Simulation summary

Compound; Space group; measured; Functional; Result
HgInGaTe4; I-4; -; PET-OMAD-S (machine-learned potential); "elastic constant C44 20.97 GPa; isotropic Poisson ratio (VRH) 0.275; longitudinal wave speed c_L in a polycrystal 2.609 km s⁻¹; polycrystalline shear wave velocity 1.453 km s⁻¹; elastic Debye temperature θ_D 149.8 K"
tetragonal Cd2ZnTe3; I-4m2; -; SevenNet-l3i5 (machine-learned potential); "elastic constant C44 20.03 GPa; isotropic Poisson ratio (VRH) 0.334; longitudinal wave speed c_L in a polycrystal 3.211 km s⁻¹; polycrystalline shear wave velocity 1.604 km s⁻¹; elastic Debye temperature θ_D 165.3 K"
tetragonal Cd2SSe; P-4m2; -; PET-OMAD-S (machine-learned potential); "elastic constant C44 21.59 GPa; isotropic Poisson ratio (VRH) 0.375; longitudinal wave speed c_L in a polycrystal 3.769 km s⁻¹; polycrystalline shear wave velocity 1.687 km s⁻¹; elastic Debye temperature θ_D 190.3 K"
tetragonal Cs2CuBiF6; P4/mmm; -; GGA-PBEsol; "elastic constant C44 11.75 GPa; isotropic Poisson ratio (VRH) 0.287; longitudinal wave speed c_L in a polycrystal 3.063 km s⁻¹; polycrystalline shear wave velocity 1.673 km s⁻¹; elastic Debye temperature θ_D 204.8 K"
trigonal MgGeN2; P3m1; -; GGA-PBE; "elastic constant C44 54.84 GPa; isotropic Poisson ratio (VRH) 0.268; longitudinal wave speed c_L in a polycrystal 7.234 km s⁻¹; polycrystalline shear wave velocity 4.070 km s⁻¹; elastic Debye temperature θ_D 583.6 K"
Ba3ZrOsO7; I4mm; -; SevenNet-0 (machine-learned potential); "elastic constant C44 37.43 GPa; isotropic Poisson ratio (VRH) 0.308; longitudinal wave speed c_L in a polycrystal 4.953 km s⁻¹; polycrystalline shear wave velocity 2.607 km s⁻¹; elastic Debye temperature θ_D 345.2 K"
LuMg3; Pm-3m; -; rev-vdW-DF2; "elastic constant C44 39.03 GPa; isotropic Poisson ratio (VRH) 0.341"
B2 RuGa; Pm-3m; -; r²SCAN; "elastic constant C44 122.0 GPa; isotropic Poisson ratio (VRH) 0.306; longitudinal wave speed c_L in a polycrystal 5.831 km s⁻¹; polycrystalline shear wave velocity 3.085 km s⁻¹; elastic Debye temperature θ_D 431.0 K"
rutile SnO2; -; C44 103.7 GPa (single crystal), Poisson's ratio 0.29 (single crystal, Voigt-Reuss-Hill average of ultrasonic elastic constants), longitudinal speed of sound 7.062 km/s (rutile, 298 K, Hill average from single-crystal constants, ultrasonic pulse), transverse speed of sound 3.84 km/s (rutile), Debye temperature 554.8 K (rutile, 298 K, from elastic constants, Hill average of measured single-crystal constants); r²SCAN; "elastic constant C44 99.98 GPa; isotropic Poisson ratio (VRH) 0.295; longitudinal wave speed c_L in a polycrystal 7.032 km s⁻¹; polycrystalline shear wave velocity 3.794 km s⁻¹; elastic Debye temperature θ_D 548.5 K"
tetragonal Zr2TiSiO8; I-4m2; -; MACE-MPA-0 (machine-learned potential); "elastic constant C44 53.66 GPa; isotropic Poisson ratio (VRH) 0.337; longitudinal wave speed c_L in a polycrystal 8.082 km s⁻¹; polycrystalline shear wave velocity 4.012 km s⁻¹; elastic Debye temperature θ_D 584.4 K"
rhombohedral V2Nb2MoC5; R-3m; -; MACE-MPA-0 (machine-learned potential); "elastic constant C44 208.5 GPa; isotropic Poisson ratio (VRH) 0.281; longitudinal wave speed c_L in a polycrystal 8.704 km s⁻¹; polycrystalline shear wave velocity 4.800 km s⁻¹; elastic Debye temperature θ_D 732.6 K"
tetragonal CoAgAl2; P4/mmm; -; SevenNet-l3i5 (machine-learned potential); "elastic constant C44 20.28 GPa; isotropic Poisson ratio (VRH) 0.381; longitudinal wave speed c_L in a polycrystal 5.159 km s⁻¹; polycrystalline shear wave velocity 2.265 km s⁻¹; elastic Debye temperature θ_D 315.5 K"